| Formula | Space group | Method | Remark | ΔH_f [eV per atom] | experiment |
|---|---|---|---|---|---|
| V₃GaN | Cmcm, #63 | optPBE-vdW | - | -0.7 | - |
| Be₂Cd₂STe₃ | P4̄m2, #115 | MS0 | - | -0.5 | - |
| HfTiO4 | I-4m2 | RPA@r²SCAN | - | -3.4 | HfTiO4 (orthorhombic alpha-PbO2 type, disordered, Pbcn): formation enthalpy -2034 kJ/mol (powder, 298 K, oxide-melt solution calorimetry with tabulated oxide enthalpies) |
| Ge₃As₄ | Fd3̄m, #227 | r²SCAN | - | 0.3 | - |
| Ga₂In₂Te₅Se | Cm, #8 | PET-OMat-S+D3(BJ) (machine-learned potential) | - | -0.3 | - |
| Ba₂Ag₂O₃ | C2/m, #12 | r²SCAN+D4 | doubtful: it includes the strain energy of another functional's geometry | -1.7 | - |
| ordered In₀.₅Al₀.₅Se | P1̄, #2 | LDA | - | -0.7 | - |
| Hf₆ScInN₂ | Amm2, #38 | HSE06 | - | -0.8 | - |
| SOI₂ | P2₁/m, #11 | HSE06+D3(BJ) | - | -0.5 | - |
| CsAsSTe | R3m, #160 | LDA | - | -0.5 | - |
| BaMgPdCd | R3m, #160 | optB86b-vdW | - | -0.4 | - |
| K₂CrO₂ | P3̄m1, #164 | r²SCAN+rVV10 | - | -1.3 | - |
| Ba2CdCaSe4 | P2/m | r²SCAN | - | -1.9 | - |
| Rb₂NaRhI₄Br₂ | C2/m, #12 | optB88-vdW | - | -1.4 | - |
| Bi₂TiO₅ | Cmc2₁, #36 | GGA-PBEsol | - | -2.0 | - |
| Cs₂AgI | R3m, #160 | MACE-MPA-0 (machine-learned potential) | - | -0.8 | - |
| Pb₂GeSiTe₈ | C2/m, #12 | r²SCAN | - | 0.1 | - |
| TiNbSnC | P3̄m1, #164 | SCAN+rVV10 | - | -0.7 | - |
| InGa4N3Sb2 | R3m | r²SCAN | - | 0.0 | - |
| Sr₂AuSb | Amm2, #38 | AM05 | - | -0.8 | - |
| Ba₂Y₂Ag₂S₂Te₃Se | Cm, #8 | r²SCAN | - | -1.7 | - |
| Cd2Pb2AsP2Sb | C2 | HSE06 | doubtful: it includes the strain energy of another functional's geometry | 0.0 | - |
| KNaCdSnS₄ | I4̄, #82 | GGA-PBEsol | - | -0.8 | - |
| CaPb4Se3S2 | Cm | r²SCAN+rVV10+SOC | - | -0.9 | - |
| Mg₂Zn₅STe₆ | R3m, #160 | LDA | - | -0.5 | - |
| RhAg₂ | I4/mmm, #139 | PET-OMat-S (machine-learned potential) | - | 0.2 | - |
| Sc₂AlHg | Fm3̄m, #225 | PET-OMat-S (machine-learned potential) | - | -0.4 | - |
| HfWSi | Pnma, #62 | BEEF-vdW | - | -0.6 | - |
| RbKZn₂P₂ | P3̄m1, #164 | PET-OMAD-S (machine-learned potential) | - | -0.4 | - |
| Ge₄SSe₂Te | C2/m, #12 | HSE06 | - | -0.1 | - |
| LaIrSi | P4/nmm, #129 | GGA-PBEsol | - | -1.0 | - |
| NaIn2Cl3 | Immm | PET-MAD-S 1.6 (machine-learned potential) | - | -1.3 | - |